Co2Ni3Pt5Cu6 (space group P1), P1 order with 41% unlike pairs
functional: EAM (force field)
volume: 12.4 Å³ per atom

Hf₃Ni₄Si₄ (space group Immm)
functional: r²SCAN
lattice constant a: 3.823 Å
lattice constant b: 6.324 Å
lattice constant c: 12.56 Å
density: 9.654 g/cm³
mean distance to the nearest neighbour: 2.435 Å

CuNCO (space group P2₁/m)
functional: r2SCAN+D3(BJ)
remark: doubtful
hole mass (harmonic mean over directions): 1.566 m_e

Li₂InBS₄ (space group Fmm2)
functional: PBEsol
volume: 18.2 Å³ per atom

LaCuGa₃ (space group I4mm), +2% uniaxial strain along [110]
functional: r²SCAN
density of states within about 0.2 eV of the Fermi level: 0.325 states/eV per atom
energy relative to the unstrained cell: 2.625 meV/atom
uniaxial stress, positive in tension: 2.229 GPa

Co₂FeSi (space group Fm-3m), +5.4% shear strain between [001] and [110]
functional: PBEsol+SOC
magnetic moment: 1.29 μB per atom
observed: unstrained Co2FeSi (Heusler L2_1, Fm-3m): saturation moment per atom = 1.5 μB (low temperature magnetometry)

C₆H₃Cl₃ (space group C2/c), at 1 GPa
functional: r2SCAN+rVV10
computed band gap: 3.61 eV

beta-tellurium trioxide, -2.4% uniaxial strain along [0001]
functional: HSE06
lattice constant a: 5.012 Å
lattice constant c: 12.70 Å
density: 6.334 g/cm³
mean distance to the nearest neighbour: 1.900 Å
shortest distance from Te to its first shell of neighbours: 1.900 Å
longest distance from Te to its first shell of neighbours: 1.900 Å
observed: unstrained TeO3 (R-3c): a = 4.908, c = 13.061 Å (diffraction), density = 5.07 g/cm³

ZrAlFe₃Co (space group R3m)
functional: PBEsol
remark: not the ground state
density: 7.570 g/cm³
mean distance to the nearest neighbour: 2.481 Å
lattice constant a: 4.688 Å
lattice constant c: 11.92 Å
mean distance from the Al site to its 16 nearest neighbours: 2.813 Å

Ba5Mn5O13 (space group P4/m)
functional: PBEsol
magnetic moment: 0.83 μB per atom

CoCu₅Pd₃ (space group Imm2), at 20 GPa
functional: EAM (force field)
volume: 11.5 Å³ per atom

CeZnGe (space group P6₃/mmc)
functional: PBEsol
transverse speed of sound in a polycrystal: 2.895 km/s
elastic Debye temperature: 346.3 K

MgCdSi₂As₄ (space group I-4)
functional: HSE06
remark: without LO-TO splitting
highest zone-center phonon: 401 cm⁻¹

RuCoAg₂Al₆ (space group P3m1), -1.2% biaxial strain in the (10-10) plane
functional: OFR2
density of states within about 0.2 eV of the Fermi level: 0.352 states/eV per atom

B2 ScRh (space group Pm-3m)
functional: PBEsol
remark: doubtful: two programs disagree under PBEsol
refractive index at 589 nm: 1.788
extinction coefficient at 193 nm: 2.532

Mg₂CrTaN₄ (space group P2/m), -1.5% uniaxial strain along [100]
functional: r²SCAN
magnetic moment: 0.00 μB per atom

YTiF₆ (space group Fm-3m), +1% biaxial strain in the (110) plane, other dimensions held
functional: HSE06
largest spin moment on one atom: 0.907 μB

HfTiCoSi₂ (space group I-4m2)
functional: MACE-MPA-0 (machine-learned potential)
shear modulus (Hill average): 29.74 GPa
Young's modulus (Hill average): 83.61 GPa
elastic constant C11: 165.1 GPa
elastic constant C12: 147.1 GPa
elastic constant C13: 119.5 GPa
elastic constant C33: 233.2 GPa

Sr₃Hf₂Se₇ (space group I4/mmm)
functional: HSE06
density: 5.696 g/cm³
mean distance to the nearest neighbour: 2.743 Å
lattice constant a: 5.153 Å
lattice constant c: 25.75 Å
mean distance from the Sr site to its first shell of neighbours: 3.518 Å

Zn₂Gd (space group Fd-3m)
functional: r²SCAN
computed band gap: 0.00 eV

AgCuCoSn (space group Pmmm)
functional: optB88-vdW
remark: without LO-TO splitting
highest zone-center phonon: 208 cm⁻¹

Sc₂GeO₄ (space group Fd-3m)
functional: HSE06
computed smallest direct gap: 3.563 eV

PdAu₂F₅ (space group C2/m)
functional: PBEsol
remark: doubtful: the average over energy may be far from the value at the Fermi level itself, and can even change the other way
density of states within about 0.2 eV of the Fermi level: 0.357 states/eV per atom

MgCd₅SeTe₅ (space group P3m1), on the lattice of MgZn5SeTe5
functional: SCAN0
computed band gap: 2.78 eV